Calculated properties

Task: estimate the hybrid DFT (HSE06) result for a neutral Se-on-Sn antisite defect in LaSnSe (P4/nmm) (relative to the pure elements, supercell of 24 atoms) (remark: doubtful: it includes the strain energy of another functional's geometry).
Answer: ΔE<sub>f</sub> -1.05 eV

Q: What does r2SCAN+SOC give for vanadium on the Ru site in CsCl-type ruthenium monosilicide (1 out of 16) (remark: doubtful: it includes the strain energy of another functional's geometry)?
A: The substitution energy is 1.24 eV.

Q: What does HISS give for a (100) slab of LaCu<sub>2</sub>GaGe (P4/nmm) (d<sub>slab</sub> = 4.2 Å)?
A: The work function Φ is 3.97 eV.

Q: What does hybrid DFT (HSE06) give for a (111)-cut slab of titanium trialuminide (TiAl<sub>3</sub>) (around 11 angstroms thick, outermost aluminum swapped out for iridium)?
A: The N(E) within ~0.2 eV of E<sub>F</sub> is 0.484 states/eV per atom.

Q: What does PET-MAD-S 1.6 (machine-learned potential) give for Y4Al5Zn (Amm2)?
A: The v<sub>t</sub> (polycrystal) is 3.169 km/s and the elastic-constant Debye temperature T<sub>D</sub> is 370.1 K.

Task: estimate the HISS result for a (110) slab of Ag<sub>4</sub>CuIn (P4/mmm) (d<sub>slab</sub> = 6.3 Å).
Answer: computed E<sub>gap</sub> 0.00 eV

Task: estimate the r2SCAN+rVV10 result for the (0001) surface of MgCoO3 (R-3) (9.0 Å film).
Answer: net magnetization 0.20 μB/atom

Q: What does r2SCAN+rVV10+SOC give for Mg substituting for In (site 1 of 5) in In5GaPSb5 (Cm) (1 in 15) (remark: doubtful: it includes the strain energy of another functional's geometry)?
A: The substitution energy is -0.08 eV.

Q: What does DFT (PBEsol) give for a (110) slab of Ni<sub>2</sub>AgAl<sub>3</sub> (P4/mmm) (d<sub>slab</sub> = 10.2 Å)?
A: The surface formation energy is 1.52 J m⁻².

Task: estimate the rev-vdW-DF2 result for a neutral missing I atom in H<sub>6</sub>CdI<sub>2</sub>C<sub>2</sub>N<sub>2</sub>O<sub>2</sub> (P-1) (calculated in a cell of 30 atoms).
Answer: M<sub>tot</sub> per cell 1 μ_B and maximum atom-resolved spin moment 0.272 μ_B

Q: What does r2SCAN+SOC give for a (010) slab of Sn<sub>2</sub>Si<sub>3</sub>C<sub>4</sub>Ge (Imm2) (d<sub>slab</sub> = 3.4 Å) (remark: doubtful: it includes the strain energy of another functional's geometry)?
A: The surface formation energy is 0.77 J m⁻².

As measured, undoped SrTiO3 (Pm-3m) has a band gap of 3.1 eV (powder, diffuse reflectance).
Task: estimate the hybrid DFT (HSE06) result for Zn on the Ti site in cubic STO (1 out of 8) (remark: doubtful: the moment doesn't fit the electron count, so bands are partly filled on this k-mesh).
Answer: computed largest gap near E<sub>F</sub> 2.906 eV, computed energy separation between the highest filled and lowest empty states 0.000 eV, M<sub>tot</sub> per cell 0.749 μ_B and maximum atom-resolved spin moment 0.070 μ_B